At the EAM (force field) level, Cu3Au-type PdAu3 shows a volume per atom of 16.4 A^3/atom.
According to HSE06@PBE, ZrSi2O6 [C222] (at p = 4.5 GPa) has a calculated energy band gap of 6.83 eV.
According to DFT-PBEsol, MgZnSnO4 [Imma] has a lowest zone-center optical phonon frequency (negative if imaginary) of 121.5 cm-1.
According to PBE+D3(BJ), TiCl2Br2 [Cmmm] has a volume per atom of 35.3 A^3/atom.
According to r²SCAN+rVV10, Hf2N [P42/mnm] has a density of states N(E) averaged over approximately E_F ± 0.2 eV of 0.388 states/eV per atom.
According to DFT-PBEsol, YScN2 [R-3m] has a cell parameter a of 3.301 Å, a unit-cell edge length c of 16.16 Å, a theoretical density of 5.289 g/cm^3 and an average nearest-neighbour interatomic distance of 2.311 Å.
According to DFT-PBE, ZrMoN2 [R-3m] (at p = 20 GPa) has a density of states N(E) averaged over approximately E_F ± 0.2 eV of 0.492 states/eV per atom and an average Fermi velocity of 5.168 10⁵ m/s.
According to PET-OMat-S (machine-learned potential), Hf2ZrC3 [I4/mmm] has a formation energy of -0.97 eV per atom.
At the DFT-PBEsol level, galena (PbS) [Fm-3m] shows a shear modulus (VRH average) of 33.20 GPa, a modulus of elasticity (Hill average) of 84.08 GPa, an elastic stiffness constant C11 of 148.8 GPa, an elastic stiffness constant C12 of 15.47 GPa and an elastic stiffness constant C44 of 19.98 GPa. In experiments on it, the shear modulus is 34.3 GPa (treated as isotropic solid), the Young's modulus is 83.3 GPa (galena), the C11 is 127 GPa (rock salt, 300 K), the C12 is 29.8 GPa (galena, single crystal, 298 K) and the C44 is 24.8 GPa (300 K).
At the DFT (LDA) level, CuScO2 [P-6m2] shows a formation energy of -2.30 eV per atom.
According to DFT-PBE, SiGe2C [P-6m2] has a volume per atom of 16.1 A^3/atom.
According to PBE+D3, half-Heusler MgAuSn [F-43m] (uniaxial strain ∥ [110]: +1.2%) has a volume per atom of 22.9 A^3/atom. In the lab, unstrained MgAuSn (F-43m) shows a volume of 21.95 Å³/atom (diffraction).